Computed values

Task: estimate the BEEF-vdW result for PtAl₃La₄Ge₄ (space group C2).
Answer: enthalpy of formation -0.8 eV/atom

Task: estimate the DD-RSH-CAM result for ordered Ga₀.₇₅Al₀.₂₅N (space group P4̄3m) (+0.8% axial strain in the [001] direction).
Answer: calculated band gap 4.1 eV
When Ga0.75Al0.25N (alloy, P63mc) is measured, the band gap is 3.95 eV (film, 106 nm, 300 K, spectroscopic ellipsometry).

Q: What does PET-MAD-S 1.6 (machine-learned potential) give for Cu₂RhSc (space group P4/mmm)?
A: The K0 is 143 GPa.

Task: estimate the SevenNet-0 (machine-learned potential) result for CuRuMgSi (space group F4̄3m).
Answer: average volume per atom 13 A^3/atom

Task: estimate the WC result for SiO₂ (space group P6₃22).
Answer: calculated smallest valence-to-conduction band gap at the same k-point 5.963 eV
In experiments on SiO2 (P42/mnm), the optical gap is 8.75 eV (single crystal, 290 K, optical absorption threshold).

Task: estimate the HSE06 result for Rb₂H₂Te (space group C2/c) (biaxially strained by -0.8% in the (100) plane).
Answer: calculated smallest valence-to-conduction band gap at the same k-point 3.736 eV

Q: What does optB88-vdW give for NbW2S4Te2 (space group Cm) (at 4.5 GPa)?
A: The density of electronic states g(E) within roughly 0.2 eV on either side of the Fermi level is 0.427 states/eV per atom.

Task: estimate the r2SCAN result for HfTi₃CN₃ (space group I4mm).
Answer: enthalpy of formation -1.7 eV/atom

Q: What does r2SCAN give for NiAs-type MgSe?
A: The enthalpy of formation is -1.4 eV/atom.
In the lab, MgSe (rocksalt, Fm-3m) shows a formation enthalpy of -272.3 kJ/mol (298 K).

Task: estimate the r2SCAN+SOC result for InCdRh₂ (space group P4/mmm).
Answer: enthalpy of formation -0.4 eV/atom

Q: What does LDA give for Ti2Au (space group I4/mmm)?
A: The K0 is 163 GPa.

Task: estimate the PET-OMat-S (machine-learned potential) result for CuV₃N (space group Pm3̄m).
Answer: enthalpy of formation -0.5 eV/atom

Task: estimate the PBEsol result for PdCeP (space group P6₃/mmc).
Answer: ρ 7.974 g/cm3, average nearest-neighbor distance ⟨dNN⟩ 2.624 Å, lattice constant a 4.148 Å, cell length c 7.756 Å and ⟨dNN⟩ (Ce site, 12-fold coordination) 3.081 Å
When it is measured, a = 4.248, c = 7.799 Å (Ni2In type).

Q: What does PBEsol give for LaPd3Au2 (space group P6/mmm)?
A: The average volume per atom is 19 A^3/atom.

Task: estimate the HSE06 result for In₃BAsSb₃ (space group R3m).
Answer: enthalpy of formation 0.1 eV/atom

Q: What does PBEsol give for La₃Te₂S (space group P3̄m1) (at p = 4 GPa) (remark: doubtful: two programs disagree under PBEsol)?
A: The Drude plasma energy ħω_p averaged over directions is 3.983 eV and the c-axis unscreened plasma energy is 4.156 eV.

Task: estimate the PBEsol result for Al₂GaFe₃ (space group P4/mmm) (biaxially strained by -3.6% in the (001) plane).
Answer: lattice constant a 2.748 Å, cell length c 8.916 Å, ρ 7.181 g/cm3, average nearest-neighbor distance ⟨dNN⟩ 2.440 Å, minimum first-shell distance around Ga 2.445 Å and maximum first-shell bond length around gallium 2.445 Å

Q: What does r2SCAN-L give for Zn2CdHgS3Se (space group Amm2) (+2.25% biaxial strain in the (100) plane)?
A: The total energy per atom referenced to zero strain is 7.399 meV atom⁻¹ and the mean in-plane normal stress in the tension-positive convention is 2.294 GPa.

Task: estimate the DD-RSH-CAM+SOC result for CsTlCu2Br3Cl (space group P1) (+1.2% biaxial strain in the (001) plane).
Answer: calculated band gap 5.1 eV

Q: What does AM05 give for MgGeN₂ (space group R3̄m)?
A: The hole effective mass (harmonic mean over directions) is 0.695 m_0.

Task: estimate the PET-MAD-S 1.6 (machine-learned potential) result for Zn₂TiGe (space group P4/mmm).
Answer: enthalpy of formation -0.3 eV/atom

Q: What does PET-OMAD-S (machine-learned potential) give for Ga₂In₃AlAs₂P₄ (space group C2)?
A: The polycrystalline longitudinal elastic wave velocity vl is 4.901 km/s, the polycrystalline shear wave velocity is 2.656 km/s and the Debye temperature from elastic constants is 307.9 K.

Q: What does MACE-MPA-0 (machine-learned potential) give for PdNiNb₂Ta₂ (space group P4mm)?
A: The average volume per atom is 16 A^3/atom.

Q: What does SevenNet-l3i5 (machine-learned potential) give for ScTaGa (space group P4/nmm)?
A: The elastic tensor component C44 is 5.54 GPa and the Poisson's ratio (Voigt–Reuss–Hill average) is 0.410.